formula, space group, case, experiment, method, volume [A^3/atom]
Ge5Si, P3m1, +0.75% biaxial strain in the (11-20) plane, -, GFN1-xTB (tight binding), 24
hcp titanium, -, -0.8% equibiaxial strain in (0001), unstrained Ti (P63/mmc): volume 17.64 Å³/atom (diffraction), GFN1-xTB (tight binding), 18